1. H2TeO4 in P212121, -2.25% biaxial strain in the (001) plane: rev-vdW-DF2 mean electron mass 0.56 m_e
2. 3C-SiC in F-43m: RPBE energy relative to the R3m structure 0.45 meV/atom
3. Al2SbAs in P-4m2: DFT-PBE hole mass (harmonic mean over directions) 0.179 m_e, shear modulus (Hill average) 33.55 GPa, Young's modulus (Hill average) 84.16 GPa, elastic constant C11 107.9 GPa, elastic constant C12 21.99 GPa
4. NbS2 in P42/mnm: PET-OMAD-S (machine-learned potential) energy of formation -1.0 eV/atom; vs experiment: NbS2 (phase not stated): formation enthalpy -356 kJ/mol (298.15 K)
5. ZrTe2, freestanding sheet, +1% uniaxial strain along a shortest lattice vector: DFT-PBE theoretical band gap 0.0 eV
6. SnSeTe in P3m1: PBE+D3(BJ) volume 27 Å³/atom
7. tetragonal WSi2 in I4/mmm: PET-OMAD-S (machine-learned potential) volume 13 Å³/atom; vs experiment: volume 13.48 Å³/atom (diffraction)
8. TaSbS5 in Cmcm: SevenNet-0 (machine-learned potential) energy of formation -0.2 eV/atom
9. Au2CdGeO4 in P-3m1: PBE+D3(BJ) density of states within about 0.2 eV of the Fermi level 0.547 states/eV per atom
10. CuS in Pmmn: r²SCAN+rVV10 density of states within about 0.2 eV of the Fermi level 0.567 states/eV per atom, mean Fermi velocity 4.309 10⁵ m/s
11. Cu2CdSnO4 in P-3m1, +2.4% biaxial strain in the (0001) plane: DFT-PBEsol (remark: doubtful) net moment 0.1 μB/atom
12. Li3PS2Se2 in Fmm2: PET-OMAD-S (machine-learned potential) (remark: doubtful: it relaxed to a cell whose proportions differ from the given one's by over 8%) volume 19 Å³/atom
13. Sm6Co2Sn in Immm: DFT-PBE lattice constant a 9.543 Å, lattice constant b 9.925 Å, lattice constant c 10.19 Å
14. Mg2STe in P3m1: DFT-r2SCAN volume 28 Å³/atom
15. Ti2Cd in I4/mmm, on the lattice of Hf2Cd: DFT-PBE (remark: doubtful) density of states within about 0.2 eV of the Fermi level 0.743 states/eV per atom
16. cubic perovskite NaNbO3, on the lattice of NaWO3: PW91 theoretical smallest direct gap 2.499 eV; vs experiment: unstrained NaNbO3 (Pbcm): smallest direct gap 4.45 eV (295 K, spectroscopic ellipsometry)
17. TeMoO6 in P4mm, on the lattice of WMoO6: DFT-PBE (remark: doubtful: the gap is so narrow that the bands may be crossed or inverted) theoretical band gap 0.1 eV
18. PtSi in Pm-3m, at 12 GPa: DFT-PBE density of states within about 0.2 eV of the Fermi level 0.311 states/eV per atom, mean Fermi velocity 10.61 10⁵ m/s, enthalpy relative to the Pnma structure 402.3 meV/atom
19. LuIn2GaO6 in P-6m2: DFT-PBE shear modulus (Hill average) 52.85 GPa, Young's modulus (Hill average) 141.7 GPa, elastic constant C11 224.5 GPa, elastic constant C12 147.9 GPa, elastic constant C13 93.53 GPa, elastic constant C33 223.1 GPa
20. AlVC2 in R3m: WC theoretical smallest direct gap 1.441 eV
21. KFeRuF6 in Imma: PBE+U net moment 0.6 μB/atom
22. B-Ta2O5, at 4 GPa: DFT-r2SCAN mean electron mass 1.64 m_e
23. sphalerite (ZnS), +1.5% biaxial strain in the (001) plane: PET-OMat-S (machine-learned potential) energy relative to the unstrained cell 2.504 meV/atom, mean in-plane stress, positive in tension 1.328 GPa
24. Na2CO3 in P63/mmc: PBE+D3(BJ) volume 12 Å³/atom; vs experiment: Na2CO3 (C2/m): volume 11.39 Å³/atom (110 K, diffraction)